When MgCdHg2S4 [#160] is calculated with r²SCAN, the conduction-band effective mass is 0.10 mₑ.
We ran LDA on C18H10Cl2 [P-1] (at 6 GPa) (remark: doubtful) and found that its conduction-band effective mass is 3.75 mₑ.
We ran r²SCAN on InAu2Sb [#123] (under uniaxial strain of +1% in the [100] direction) (remark: doubtful: the k-mesh, or the interpolation on it, may be too coarse) and found that its strain energy is 0.334 meV per atom and its stress along the uniaxial loading direction (positive for tension) is 0.373 GPa.
When C10H6As4Se4 [#69] is calculated with r2SCAN+D3(BJ)-ATM, the V/N is 17.5 Å³ per atom.
We ran SCAN+rVV10 on RbVN2 [Fd-3m] and found that its conduction-band effective mass is 0.25 mₑ.
When SnZn3S2Se2 [#35] is calculated with PBEsol+D3(BJ) (remark: doubtful: it relaxed to a cell whose proportions differ from the given one's by over 8%; without LO-TO splitting), the ω_max(Γ) is 361 cm⁻¹.
When L12 Fe3Pt [Pm-3m] (spins parallel) is calculated with BEEF-vdW, the average DOS within approximately ±0.2 eV of the Fermi level is 1.095 states/eV per atom, the mean magnitude of the group velocity on the Fermi surface is 3.094 10⁵ m/s, the spin polarization near the Fermi level is -70.27 % and the maximum local spin moment is 2.762 μB. In experiments on Fe3Pt (Pm-3m), the ordered moment is 2.7 μB (for Fe).
We ran SevenNet-l3i5 (machine-learned potential) on CaCrIrGe2 [I-4m2] and found that its V/N is 18.4 Å³ per atom.
When CrNb2CN2 [#139] is calculated with PET-OMat-S (machine-learned potential), the bulk modulus K is 224 GPa.
When Ni2In-type Mn2Sn (ferromagnetic order) is calculated with vdW-DF-C09, the magnetization M is 1.91 μ_B/atom. As measured, Mn2Sn (P63/mmc) has a saturation moment per atom of 0.9 μB.
We ran GGA-PBEsol on HfTaZr [#129] and found that its mass density is 12.34 g/cm3, its mean nearest-neighbour (NN) spacing is 2.910 angstrom, its cell parameter a is 3.420 angstrom, its c-axis lattice parameter is 10.37 angstrom and its closest interatomic contact involving tantalum is 2.905 angstrom.
We ran r²SCAN on InGa6P5As2 [#160] and found that its hole effective mass (harmonic mean over directions) is 0.281 mₑ.
We ran MACE-MPA-0 (machine-learned potential) on Hg7S2Te5 [#160] and found that its bulk modulus K is 37 GPa.
When CdHg3MgSe5 [C2221] is calculated with r²SCAN, the formation energy from the elements is -0.58 eV/atom.
We ran r2SCAN-L on In2Te [#194] and found that its average DOS within approximately ±0.2 eV of the Fermi level is 0.248 states/eV per atom.
We ran r²SCAN on Ga4AlSb2As3 [#44] and found that its V/N is 25.2 Å³ per atom.